DFT results

When the (201) surface of Dy4AsTe3 (Cmmm) is calculated with DFT-r2SCAN (remark: on (201), O next to Dy, H to As and Dy), the barrier to splitting adsorbed H2O in r2SCAN is 0.70 eV and the transition-state energy for splitting H2O in r2SCAN is -0.131 eV.

We ran r2SCAN+rVV10 on CsCl2F (R3m) and found that its mean surface energy of the equilibrium shape is 0.18 J/m² and its flatness of the equilibrium shape is 1.

We ran a learned potential, Reuss's bound at 300 K, on a structure that the potential relaxed and DFT didn't on spinel Ni2GeO4 and found that its Reuss bulk modulus at 300 K by a learned potential is 208.1 GPa. In the lab, Ni2GeO4 (Fd-3m) shows a bulk modulus of 203 GPa.

When TaMn3Ni12 (Im-3m) is calculated with DFT-r2SCAN, the volume is 11.4 Å³/atom.

We ran HSEsol on Ag2GaAlSe4 (I-4) and found that its calculated least direct gap is 1.79 eV, its calculated band gap with spin-orbit coupling is 1.74 eV, its density is 5.42 g/cm³ and its energy above competing phases is 1 meV/atom.

When 2H-YCuO2 (P63/mmc) is calculated with DFT-r2SCAN, the energy of the cheapest swap of two unlike atoms is 2.94 eV.

When NaBa15Cu8O24 (C2) is calculated with r2SCAN+U, the density is 6.10 g/cm³ and the energy above competing phases is 14 meV/atom.

When Bi14WO24 (P1) is calculated with DFT-r2SCAN, the formation energy is -1.41 eV/atom.

We ran the study of adsorption in HSE06+D4 (starting from r2SCAN's structures) on the (010) surface of InAlN2 (Pmc21) and found that its adsorption energy of H by HSE06+D4 is -1.41 eV.

We ran RPBE on La2Rh2Au(0 4 1) surface (Cmmm) and found that its adsorption energy of whole N2 in RPBE is -0.12 eV.

We ran DFT-r2SCAN on Ti4ZnN2 (Cmcm) and found that its volume is 12.3 Å³/atom.

We ran DFT-HSE06 on melilite-type Y2Be2GeO7 and found that its calculated band gap is 6.41 eV.

When ScPtZn2 (Pmmn) is calculated with DFT-r2SCAN, the bulk modulus is 121 GPa.

We ran r2SCAN+rVV10 on CsAg3Se2 (C2/m) and found that its volume is 25.6 Å³/atom. When CsAg3Se2 (C2/m) is measured, the volume is 26.02 Å³/atom (diffraction).

We ran HSE06, as a correction to r2SCAN+rVV10 on Cd5OS4(3 1 2) surface (I-4) and found that its ionisation energy by HSE06 is 6.62 eV and its electron affinity by HSE06 at the most stable face is 4.83 eV.

When Se2O5(1 0 -1) surface (P21/c) is calculated with r2SCAN+rVV10, the surface energy is 0.19 J/m2.

We ran r2SCAN+rVV10 on Ca4Bi3 (I-43d) and found that its shear modulus is 19 GPa and its Young's modulus is 48 GPa.

We ran DFT-r2SCAN on Li2PdO2 (Immm) and found that its formation energy is -1.50 eV/atom.

We ran DFT-HSE06 on Ca3Sn2O7 (Cmc21) and found that its calculated least direct gap is 4.48 eV and its calculated band gap with spin-orbit coupling is 4.45 eV.

We ran HSE06 (on a learned potential's structures, which DFT didn't relax again where its forces were small, with any size correction from that potential's own relaxations, and in HSE06's lattice) on HgMnTeO6 (P312) (remark: here with no correction for the supercell's size) and found that its migration barrier for O by vacancies in all three directions, by HSE06 is 2.93 eV.

When Sr7MgHg8S16 (P-1) is calculated with HSEsol, the volume is 28.9 Å³/atom.

We ran DFT-r2SCAN on Fe13Pt3(0 0 1) surface (Amm2) and found that its adsorption energy of CO by r2SCAN is -1.809 eV.

We ran DFT-r2SCAN on the (102) surface of LiPd2Ag3 (P4/mmm) and found that its work function is 3.96 eV.

When Rb3OCl (Pnma) is calculated with r2SCAN+rVV10, the shear modulus is 7 GPa and the Young's modulus is 18 GPa.